First-principles data

Q: What does rMS-RPBEl give for YPd (space group Cmcm)?
A: The density of electronic states g(E) within roughly 0.2 eV on either side of the Fermi level is 0.675 states/eV per atom and the mean carrier speed at the Fermi energy is 4.677 10⁵ m/s.

Q: What does PBEsol give for Ag₄Zn₂Ge (silver zinc germanide) (space group Cmmm)?
A: The density of electronic states g(E) within roughly 0.2 eV on either side of the Fermi level is 0.193 states/eV per atom, the G_H is 31.82 GPa, the E_VRH is 86.00 GPa, the Poisson's ratio (Voigt–Reuss–Hill average) is 0.351, the longitudinal sound speed in the polycrystalline material is 3.936 km/s and the transverse wave speed c_T in a polycrystalline solid is 1.885 km/s.

Q: What does r2SCAN+rVV10 give for Au2CdGeSe2Te2 (space group Fmm2)?
A: The density of electronic states g(E) within roughly 0.2 eV on either side of the Fermi level is 0.075 states/eV per atom.

Q: What does OFR2 give for Ti3Ru4Cu (space group R-3m)?
A: The density of electronic states g(E) within roughly 0.2 eV on either side of the Fermi level is 0.689 states/eV per atom.

Task: estimate the WC result for HfTaGa (space group P4/nmm).
Answer: density of electronic states g(E) within roughly 0.2 eV on either side of the Fermi level 0.753 states/eV per atom

Task: estimate the r2SCAN result for intermetallic Mn₂PtPd (space group P4/mmm) (remark: not the ground state).
Answer: density of electronic states g(E) within roughly 0.2 eV on either side of the Fermi level 0.275 states/eV per atom, mean carrier speed at the Fermi energy 8.414 10⁵ m/s, near-E_F spin polarization -10.90 % and largest on-site spin moment 4.215 Bohr magnetons
In the lab, it shows an ordered moment of 4.093 μB (L1_0 (CuAu-I type), Pt/Pd disordered, for Mn, 296 K, neutron powder diffraction).

Q: What does WC give for silver indium sulfide (space group R-3m)?
A: The density of electronic states g(E) within roughly 0.2 eV on either side of the Fermi level is 0.200 states/eV per atom and the mean carrier speed at the Fermi energy is 3.469 10⁵ m/s.

Q: What does PBEsol give for HfSn2 (space group Cmcm) (-1.5% biaxial strain in the (001) plane)?
A: The density of electronic states g(E) within roughly 0.2 eV on either side of the Fermi level is 0.369 states/eV per atom, the E(ε) − E(0) is 3.947 meV atom⁻¹ and the average in-plane stress (tensile positive) is -2.002 GPa.

Task: estimate the optB88-vdW result for VAu (space group Pmma).
Answer: density of electronic states g(E) within roughly 0.2 eV on either side of the Fermi level 1.028 states/eV per atom and mean carrier speed at the Fermi energy 2.614 10⁵ m/s

Task: estimate the HISS+SOC result for intermetallic ZrAu₂Ga (space group Fm-3m) (fixed ZrCu₂Ga cell).
Answer: density of electronic states g(E) within roughly 0.2 eV on either side of the Fermi level 0.225 states/eV per atom

Task: estimate the HSE06 result for BaCaMg2 (space group P4/mmm).
Answer: density of electronic states g(E) within roughly 0.2 eV on either side of the Fermi level 0.743 states/eV per atom and mean carrier speed at the Fermi energy 4.201 10⁵ m/s

Q: What does optB86b-vdW give for NbCoNiAl (space group F-43m) (at 4.5 GPa)?
A: The density of electronic states g(E) within roughly 0.2 eV on either side of the Fermi level is 1.016 states/eV per atom, the mean carrier speed at the Fermi energy is 2.079 10⁵ m/s, the near-E_F spin polarization is -19.60 % and the largest on-site spin moment is 0.445 Bohr magnetons.

Q: What does PBEsol give for Y₃GaN (yttrium gallium nitride) (space group Pm-3m) (+1.6% [001] uniaxial strain)?
A: The density of electronic states g(E) within roughly 0.2 eV on either side of the Fermi level is 0.361 states/eV per atom, the direction-averaged ω_p is 3.221 eV, the free-carrier plasma energy in the ab plane is 3.198 eV, the Drude plasma energy ħω_p along the c axis is 3.267 eV, the product of resistivity and electron mean free path, averaged over directions is 22.56 10⁻¹⁶ Ω m² and the ρλ perpendicular to the c-axis is 22.93 10⁻¹⁶ Ω m².

Q: What does r2SCAN give for TiV3In2C2 (space group P3m1)?
A: The density of electronic states g(E) within roughly 0.2 eV on either side of the Fermi level is 0.608 states/eV per atom.

Task: estimate the WC result for intermetallic V₅Cr (space group P4/mmm).
Answer: density of electronic states g(E) within roughly 0.2 eV on either side of the Fermi level 1.515 states/eV per atom

Task: estimate the TM result for fluorite-type Al2Cu (space group Fm-3m).
Answer: density of electronic states g(E) within roughly 0.2 eV on either side of the Fermi level 0.280 states/eV per atom, mean carrier speed at the Fermi energy 11.32 10⁵ m/s and energy per atom referenced to the I4/mcm structure 47.54 meV atom⁻¹